r²SCAN+D3(BJ)-ATM predicts that a neutral Ga-on-In antisite in Nb4InGaB2 (P-6m2) (32-atom cell, from the pure elements) has a ΔEf of -0.06 eV. BEEF-vdW predicts that a (1 1 0) slab of Y-Sc-Al compound YSc2Al (P4mm) (d_slab = 4.7 Å) has a WF of 3.32 eV. PET-OMAD-S (machine-learned potential) predicts that TiMo2NbC4 (C2/m) has a polycrystalline shear modulus in the Voigt-Reuss-Hill approximation of 167.0 GPa, a VRH-averaged elastic modulus E of 421.0 GPa, a νH of 0.260, a longitudinal wave speed cL in a polycrystal of 8.197 km/s, a transverse wave speed cT in a polycrystalline solid of 4.666 km/s and a Debye temperature from elastic constants of 709.6 K. MS1 gives Se substituting for O (5-fold site) in Ba2SrWO6 (C2/m) (1 in 24) (remark: doubtful: it includes the strain energy of another functional's geometry) a substitution energy E_sub of 3.63 eV. N12-SX gives a (0 1 0) slab of Al2Si2O7 (P2_1/c) (d_slab = 9.3 Å) an electron affinity (EA) of 2.68 eV. MACE-MPA-0 (machine-learned potential) predicts that the (111) surface of Hf6Zr2N (Fm-3m) (10.3 Å film) has a γ_surf of 1.53 J/m2. DFT (r2SCAN) gives a (1 0 0) slab of trirutile-type nickel antimonate (d_slab = 7.0 Å) a computed band-gap energy of 1.22 eV. As measured, NiSb2O6 (tetragonal trirutile, P42/mnm) has a band gap of 3.2 eV (powder, nanostructure, UV-vis absorption). hybrid DFT (HSE06) predicts that a gallium substitutional on mercury (GaHg) (2-fold site) in Hg2OCl (P-1) (on 1 of 16 sublattice sites) has a computed max. energy gap near EF of 2.449 eV and a computed electronic gap between occupied and empty levels of 0.000 eV. vdW-DF2 gives the Ir-Ga-Al compound IrGaAl4 (Fddd) a DOS within ~0.4 eV of EF of 0.319 states/eV per atom. DFT-LDA predicts that a cadmium substitutional on indium (CdIn) in Y2ZrInC (yttrium zirconium indium carbide) (P4/mmm) (on 1 of 6 sublattice sites) has a DOS within ~0.4 eV of EF of 0.514 states/eV per atom. hybrid DFT (HSE06) gives Ca2MnO3 (calcium manganese oxide) (Immm) a volume per atom of 12.8 Å3/atom. DFT (PBEsol) predicts that a (1 0 0) slab of La3Mn2N5 (lanthanum manganese nitride) (Immm) (d_slab = 5.4 Å) (remark: not the ground state) has an average nearest-neighbour interatomic distance of 2.048 Å and a closest atom–atom distance of 1.859 Å. HSE06+D3(BJ) gives NbSnS2Se2 (C2/m) a DOS within ~0.2 eV of EF of 0.270 states/eV per atom. hybrid DFT (HSE06) predicts that Ba2LaRuS5O (I4mm) (remark: not the ground state; doubtful: it includes the strain energy of another functional's geometry) has a formation energy of -1.61 eV atom⁻¹. MS-B86bl predicts that a (11-20) slab of Pd-Au-In compound PdAuIn (R-3m) (d_slab = 6.6 Å) has a DOS within ~0.2 eV of EF of 0.342 states/eV per atom. TPSS gives a niobium substitutional on rhodium (NbRh) in CsCl-type RhIn (Pm-3m) (on 1 of 16 sublattice sites) a DOS within ~0.4 eV of EF of 0.509 states/eV per atom.